DFT results

formula; symmetry; case; theory; remark; computed energy gap [eV]; lab value
AlCOSc; P6₃mc; -; DD-r2SCANH; -; 2.4; -
AgAsO₄Sr; P2₁; -; HSE; -; 3.6; -
Sb₃Te₆Y; P2₁/m; -; HSE; -; 0.7; -
MgHg2Se2S; Cmc21; -; HSE; -; 1.3; -
AuCa₃N; Pnma; -; r²SCAN; -; 0.0; -
MgGeP2; I-42d; start: r²SCAN; GW (G0W0@r2SCAN); -; 2.3; MgGeP2 (sphalerite, F-43m): band gap = 2.0 eV
BiO₄Te; Cc; -; HSE; -; 3.8; -
AlAs₃O₆; Cmc2₁; -; HSE; -; 4.6; -
In₂Te₆Zn₃; R3; -; HSE; -; 1.6; -
LiO₄Sc₃; I4/mmm; -; r2SCAN+rVV10; -; 0.0; -
GePd₅Zr; P4/mmm; -; r²SCAN; -; 0.0; -
CdMg₂S₃; Fdd2; -; HSE; -; 3.6; -
Ge₅₃Re; F4̄3m; -; HSE; -; 0.0; -
Hf₇O₅₆P₁₆Rh; P1; -; HSE; -; 1.8; -
CsCdAuS2; Cmme; -; HSE; -; 3.1; CsCdAuS2 (orthorhombic): band gap = 3.06 eV
BaCu₂GeSe₄; P3₁21; -; an optimally tuned hybrid with spin-orbit coupling; -; 2.0; band gap = 1.88 eV (powder)
AuIn17Se27; P1; -; HSE; -; 1.2; -
MgPt₇; Fm3̄m; -; r²SCAN; -; 0.0; -
perovskite neodymium scandate; -; -; HSE; 4f levels left out; 6.2; NdScO3 (Pnma): band gap = 5.52 eV (film, ellipsometry)
Bi₃LiS₅; C2/m; -; HSE; -; 1.7; -
C₂F₆HgO₆S₂; R3̄; -; HSE06+D3; -; 5.3; -
As₅Pd₆Th₃; Pmmn; -; r²SCAN; -; 0.0; -
Ag₂GaInSe₄; I4̄; -; DD-RSH-CAM with spin-orbit coupling; -; 1.5; AgGa0.5In0.5Se2 (alloy, I-42d): band gap = 1.4 eV (optical transmission edge)
CdSSe₄Zn₄; Imm2; -; HSE; -; 2.2; -
Au₃O₆Pb; R3̄; -; HSE; -; 0.8; -
orthorhombic copper cadmium germanium sulfide; -; -; HSE; -; 1.7; band gap = 2.04 eV (powder, external quantum efficiency edge)
Ba₅Mo₄O₁₈Sn; C2; -; DD-r2SCANH with spin-orbit coupling; -; 4.5; -
BiCaSe₄Y; P2/m; start: r²SCAN; GW (G0W0@r2SCAN); -; 2.2; -
F₆SbTe₂; P1̄; -; HSE; -; 1.2; -
Hf₇O₁₆W; P1; -; r2SCAN0; -; 3.9; -
B₂BeNa₂O₅; C2/c; -; HSE; -; 7.0; -
La₄N₄Zr; R3̄m; -; HSE; -; 0.0; -